First-principles data

Compound & Space group & Theory & Remark & Result & experiment \\
\hline
monoclinic strontium selenate & P21/c & G0W0 with the Bethe-Salpeter equation (from r2SCAN) & - & calculated optical gap by G0W0 and the Bethe-Salpeter equation 5.96 eV; energy of the lowest direct exciton by G0W0 and the Bethe-Salpeter equation 5.98 eV; calculated binding energy of the exciton that the optical gap counts 1.42 eV & - \\
monoclinic ordered Li2Zr0.5Ti0.5O3 & C2/m & G0W0 with the Bethe-Salpeter equation (from r2SCAN) & estimated for the indirect exciton, with the direct one at 4.23 eV & calculated optical gap by G0W0 and the Bethe-Salpeter equation 4.14 eV & - \\
orthorhombic InCdCl3 & Pnma & G0W0 with the Bethe-Salpeter equation (from r2SCAN) & estimated for the indirect exciton, with the direct one at 3.84 eV & calculated optical gap by G0W0 and the Bethe-Salpeter equation 3.63 eV & - \\
Cs2HfF6 & P-3m1 & G0W0 with the Bethe-Salpeter equation (from r2SCAN) & - & calculated optical gap by G0W0 and the Bethe-Salpeter equation 9.32 eV; energy of the lowest direct exciton by G0W0 and the Bethe-Salpeter equation 9.32 eV; calculated binding energy of the exciton that the optical gap counts 2.51 eV & - \\
rhombohedral barium nitride hydride & R-3m & G0W0 with the Bethe-Salpeter equation (from r2SCAN) & estimated for the indirect exciton, with the direct one at 1.91 eV & calculated optical gap by G0W0 and the Bethe-Salpeter equation 1.62 eV & - \\
SrCaTiO4 & Ama2 & G0W0 with the Bethe-Salpeter equation (from r2SCAN) & estimated for the indirect exciton, with the direct one at 5.55 eV & calculated optical gap by G0W0 and the Bethe-Salpeter equation 5.44 eV & - \\
cubic HeAlF3 & Pm-3m & G0W0 with the Bethe-Salpeter equation (from r2SCAN) & estimated for the indirect exciton, with the direct one at 13.60 eV & calculated optical gap by G0W0 and the Bethe-Salpeter equation 12.72 eV & - \\
triclinic H7O17K3S4 & P1 & G0W0 with the Bethe-Salpeter equation (from r2SCAN) & - & calculated optical gap by G0W0 and the Bethe-Salpeter equation 8.36 eV; energy of the lowest direct exciton by G0W0 and the Bethe-Salpeter equation 8.40 eV; calculated binding energy of the exciton that the optical gap counts 1.41 eV & - \\
LiBaF3 & Pm-3m & G0W0 with the Bethe-Salpeter equation (from r2SCAN) & - & calculated optical gap by G0W0 and the Bethe-Salpeter equation 9.91 eV; energy of the lowest direct exciton by G0W0 and the Bethe-Salpeter equation 9.91 eV; calculated binding energy of the exciton that the optical gap counts 0.97 eV & optical gap = 10.08 eV (single crystal, VUV absorption edge) \\
cubic KRbSe & F-43m & G0W0 with the Bethe-Salpeter equation (from r2SCAN) & estimated for the indirect exciton, with the direct one at 3.51 eV & calculated optical gap by G0W0 and the Bethe-Salpeter equation 3.30 eV & - \\
tetragonal SnZrBa2O6 & P4/mmm & G0W0 with the Wannier-Mott model (from r2SCAN) & estimated for the indirect exciton, with the direct one at 4.58 eV, and with the binding by the Wannier-Mott model & calculated optical gap by G0W0 and the Bethe-Salpeter equation 4.19 eV & BaZr0.5Sn0.5O3 (alloy, Pm-3m): band gap = 4.2 eV (UV-vis diffuse reflectance at room temperature) \\
rhombohedral SnRb4Cl6 & R-3c & G0W0 with the Bethe-Salpeter equation (from r2SCAN) & - & calculated optical gap by G0W0 and the Bethe-Salpeter equation 4.72 eV; energy of the lowest direct exciton by G0W0 and the Bethe-Salpeter equation 4.82 eV; calculated binding energy of the exciton that the optical gap counts 1.39 eV & - \\
trigonal SnZrCl6 & P31c & G0W0 with the Bethe-Salpeter equation (from r2SCAN) & - & calculated optical gap by G0W0 and the Bethe-Salpeter equation 3.85 eV; energy of the lowest direct exciton by G0W0 and the Bethe-Salpeter equation 3.87 eV; calculated binding energy of the exciton that the optical gap counts 1.11 eV & - \\
orthorhombic cesium hydride & Cmcm & G0W0 with the Bethe-Salpeter equation (from r2SCAN) & - & calculated optical gap by G0W0 and the Bethe-Salpeter equation 4.14 eV; energy of the lowest direct exciton by G0W0 and the Bethe-Salpeter equation 4.21 eV; calculated binding energy of the exciton that the optical gap counts 0.52 eV & CsH (Fm-3m): band gap = 4.4 eV (at zero pressure) \\
rutile tin dioxide & - & G0W0 with the Wannier-Mott model (from r2SCAN) & with the binding by the Wannier-Mott model & calculated optical gap by G0W0 and the Bethe-Salpeter equation 3.26 eV & band gap = 3.6 eV (300 K, optical) \\
GaP3O9 & P-6c2 & G0W0 with the Bethe-Salpeter equation (from r2SCAN) & estimated for the indirect exciton, with the direct one at 7.85 eV & calculated optical gap by G0W0 and the Bethe-Salpeter equation 7.56 eV & - \\
MgZr2N2Cl4 & P-3m1 & G0W0 with the Bethe-Salpeter equation (from r2SCAN) & estimated for the indirect exciton, with the direct one at 3.01 eV & calculated optical gap by G0W0 and the Bethe-Salpeter equation 2.77 eV & - \\
γ-magnesium orthogermanate & - & G0W0 with the Bethe-Salpeter equation (from r2SCAN) & - & calculated optical gap by G0W0 and the Bethe-Salpeter equation 6.07 eV; energy of the lowest direct exciton by G0W0 and the Bethe-Salpeter equation 6.07 eV; calculated binding energy of the exciton that the optical gap counts 0.45 eV & Mg2GeO4 (spinel, Fd-3m): optical gap = 5.1 eV (film, spectroscopic ellipsometry) \\
tetragonal BiCaK & P4/nmm & G0W0 with the Wannier-Mott model (from r2SCAN) & with the Wannier-Mott model standing in for that equation, estimated for the indirect exciton, with the direct one at 1.98 eV & calculated optical gap by G0W0 and the Bethe-Salpeter equation 1.86 eV & - \\
Ca6WMoO12 & R-3 & G0W0 with the Bethe-Salpeter equation (from r2SCAN) & - & calculated optical gap by G0W0 and the Bethe-Salpeter equation 3.02 eV; energy of the lowest direct exciton by G0W0 and the Bethe-Salpeter equation 3.02 eV; calculated binding energy of the exciton that the optical gap counts 1.72 eV & - \\
tetragonal barium amide & I41/amd & G0W0 with the Bethe-Salpeter equation (from r2SCAN) & - & calculated optical gap by G0W0 and the Bethe-Salpeter equation 3.90 eV; energy of the lowest direct exciton by G0W0 and the Bethe-Salpeter equation 3.98 eV; calculated binding energy of the exciton that the optical gap counts 0.85 eV & - \\
cubic ordered LiBa0.5Sr0.5H3 & Fm-3m & G0W0 with the Bethe-Salpeter equation (from r2SCAN) & - & calculated optical gap by G0W0 and the Bethe-Salpeter equation 3.94 eV; energy of the lowest direct exciton by G0W0 and the Bethe-Salpeter equation 3.94 eV; calculated binding energy of the exciton that the optical gap counts 0.18 eV & - \\
rhombohedral ordered LaGa0.5Al0.5O3 & R-3 & G0W0 with the Bethe-Salpeter equation (from r2SCAN) & - & calculated optical gap by G0W0 and the Bethe-Salpeter equation 6.39 eV; energy of the lowest direct exciton by G0W0 and the Bethe-Salpeter equation 6.48 eV; calculated binding energy of the exciton that the optical gap counts 0.42 eV & - \\
tetragonal potassium tetrafluoroaurate & I4/mcm & G0W0 with the Bethe-Salpeter equation (from r2SCAN) & - & calculated optical gap by G0W0 and the Bethe-Salpeter equation 2.60 eV; energy of the lowest direct exciton by G0W0 and the Bethe-Salpeter equation 2.62 eV; calculated binding energy of the exciton that the optical gap counts 4.26 eV & - \\